First-principles data

ZrWPtS6 (P3m1, no. 156) by rVV10 → cell volume per atom 20.4 A^3/atom
Ta3Co2In3 (P-62m, no. 189) by DFT-PBEsol (remark: without LO-TO splitting) → highest phonon wavenumber at q = 0 (without LO–TO splitting) 202 cm-1
Pb4SiGe3 (P3m1, no. 156), -2.25% biaxial strain in the (10-10) plane by DFT-r2SCAN (remark: without LO-TO splitting) → highest phonon wavenumber at q = 0 (without LO–TO splitting) 346 cm-1
BaCrNiAs2 (I-4m2, no. 119), at 16 GPa by DFT-PBEsol → D(E) averaged from about 0.2 eV below to about 0.2 eV above EF 0.571 states/eV per atom, electron spin polarization in an energy window around EF 10.78 %, largest local spin magnetic moment μ_spin 1.621 μB
KLu2FeO6 (R-3, no. 148) by DFT-PBEsol → magnetic moment 0.30 Bohr magnetons per atom
Sn3PtS6Se2 (P3m1, no. 156) by rVV10 → formation energy per atom -0.43 eV atom⁻¹
SrCa2NSb (P4/mmm, no. 123) by DFT-r2SCAN → formation energy per atom -1.23 eV atom⁻¹
Cd2BiSbO6 (R-3, no. 148) by DFT (LDA) (remark: doubtful) → hole effective mass (harmonic mean over directions) 1.302 m₀
Pt3Ni2Au (P4/mmm, no. 123) by AM05 → formation energy per atom -0.03 eV atom⁻¹
NbTe2Br2 (P-1, no. 2), on the lattice of NbSe2Br2 by rVV10 → lowest ω_opt(Γ) (< 0 if imaginary) 64.58 cm-1
TiAuAl (F-43m, no. 216) by DFT-PBEsol (remark: doubtful) → hole effective mass (harmonic mean over directions) 1.850 m₀
LaRhGe (I41md, no. 109) by vdW-DF-cx (remark: doubtful: it includes the strain energy of another functional's geometry) → formation energy per atom -0.84 eV atom⁻¹
MgCd3Se2Te2 (Cmm2, no. 35) by PET-OMat-S (machine-learned potential) → formation energy per atom -0.66 eV atom⁻¹
B2Al3N3P2 (R3m) by BLYP (remark: doubtful: it includes the strain energy of another functional's geometry) → formation energy per atom -0.55 eV atom⁻¹
Cs2AgRhCl6 (P-3m1, no. 164), +1% biaxial strain in the (10-10) plane by DFT-HSE06 → theoretical smallest direct gap 2.640 eV
HfNbRu2N4 (P3m1, no. 156) by DFT-PBEsol (remark: without LO-TO splitting) → highest phonon wavenumber at q = 0 (without LO–TO splitting) 640 cm-1
Ag2Cu2Al5In3 (Fmm2, no. 42) by DFT-PBEsol → cell volume per atom 18.8 A^3/atom
SrInGeH (P3m1, no. 156) by vdW-DF3-opt2 → cell volume per atom 21.5 A^3/atom
Mo3ZrSe8 (P-3m1, no. 164), on the lattice of Hf3ZrSe8 by DFT-r2SCAN → magnetic moment 0.50 Bohr magnetons per atom
AlLa2Y (I-4m2, no. 119) by DFT-HSE06 (remark: without LO-TO splitting) → highest phonon wavenumber at q = 0 (without LO–TO splitting) 168 cm-1
Pt6SnPb5 (R32) by MACE-MPA-0 (machine-learned potential) → cell volume per atom 22.7 A^3/atom
TaTi3Si2Ge2 (Pmmm) by MACE-MPA-0 (machine-learned potential) → cell volume per atom 15.8 A^3/atom
ScIn2N3 (P3m1, no. 156), +2% biaxial strain in the (0001) plane by DFT-r2SCAN → theoretical smallest direct gap 0.966 eV
YGaAl3N5 (Imm2, no. 44), +1% biaxial strain in the (100) plane by DFT (LDA) → cell volume per atom 11.8 A^3/atom
perovskite KTaO3 by DD-RSH-CAM → theoretical smallest direct gap 5.332 eV [measured: smallest direct gap = 4.15 eV (295 K, spectroscopic ellipsometry)]
Sc2C (Fd-3m, no. 227) by rMS-RPBEl → cell volume per atom 18.1 A^3/atom
AlAsS3Se (P1, no. 1) by DFT-r2SCAN → me* 0.71 m₀
Cu3PSe4 (P-43m, no. 215) by PET-MAD-S 1.6 (machine-learned potential) → cell volume per atom 20.5 A^3/atom [measured: Cu3PSe4 (Pmn21): volume = 20.45 Å³/atom (diffraction)]
Cd4SSe3 (R3m, no. 160), +2% biaxial strain in the (0001) plane, other dimensions held by PET-OMat-S (machine-learned potential) → E(ε) − E(0) 7.433 meV atom⁻¹, avg. in-plane stress (+ = tension) 1.969 GPa
HfTiTe4 (P2/m, no. 10) by HSE06+D3(BJ) (remark: without LO-TO splitting) → highest phonon wavenumber at q = 0 (without LO–TO splitting) 274 cm-1
rock-salt HfN by DFT-r2SCAN → cell volume per atom 11.6 A^3/atom [measured: volume = 11.53 Å³/atom (diffraction)]
monoclinic Ga2O3, +2.4% biaxial strain in the (100) plane by DFT-PBEsol → theoretical smallest direct gap 2.135 eV [measured: unstrained Ga2O3 (β, monoclinic, C2/m): smallest direct gap = 4.76 eV]